{"compound": "TiSTe", "space_group": "P3m1", "system": "sheet, 1 layer", "method": "PBE+D3(BJ)", "remark": "doubtful", "vacuum work function [eV]": 4.60}
{"compound": "monoclinic AgAl3", "space_group": "C2/m", "system": "(001) facet, 14.9 Å film", "method": "DFT (PBE)", "surface energy [J/m²]": 0.76}
{"compound": "zinc monoxide", "system": "(10-10) facet, 11.4 Å film", "method": "DFT (PBE)", "ionization energy [eV]": 5.82, "experimental value": "ionisation energy 8 eV ((10-10) face)"}
{"compound": "rhombohedral CuAl7", "space_group": "R-3m", "method": "DFT (PBE)", "lattice parameter a [Å]": 2.855, "lattice parameter c [Å]": 53.82, "density ρ [g/cm³]": 3.311, "⟨dNN⟩ [Å]": 2.750, "shortest interatomic distance [Å]": 2.599}
{"compound": "HgTe", "space_group": "P3221", "system": "(10-10) surface, 11.0 Å film", "method": "HSE06@PBE", "computed direct gap Eg,dir [eV]": 1.427, "experimental value": "bulk HgTe (zincblende, F-43m): band gap 0.0 eV (298 K, zero-gap, direct)"}
{"compound": "LiAgReI6", "space_group": "R3", "system": "sheet, 1 layer", "method": "r2SCAN meta-GGA", "magnetic moment [μB/atom]": 0.33}
{"compound": "rhombohedral InAlAsSb", "space_group": "R3m", "method": "SCAN", "remark": "doubtful: it includes the strain energy of another functional's geometry", "formation energy per atom [eV per atom]": -0.29}
{"compound": "trigonal Si3Ge2Sn", "space_group": "P3m1", "method": "TPSS", "computed HOMO-LUMO gap [eV]": 0.061}
{"compound": "orthorhombic HfZr3Ga2", "space_group": "Fmm2", "method": "DFT (PBEsol)", "density of states within about 0.4 eV of the Fermi energy [states/eV per atom]": 0.953, "mixing energy relative to Zr2Ga and Hf2Ga in the I4/mcm structure [meV per atom]": 0.425}
{"compound": "Ge4S5Se3", "system": "2D form", "method": "HSE06 hybrid DFT", "remark": "doubtful: the step to a band edge, which was taken from another method's bands, may not hold here", "electron affinity χ [eV]": 5.40}
{"compound": "1T-SnSSe", "method": "HSE06@PBE", "computed bandgap [eV]": 1.40, "experimental value": "SnSSe (alloy, P-3m1): band gap 1.59 eV (nanostructure, diffuse reflectance)"}
{"compound": "trigonal Cd2SSe", "space_group": "P3m1", "system": "(11-20) facet, 6.3 Å film", "method": "HSE06@PBE", "computed bandgap [eV]": 2.74}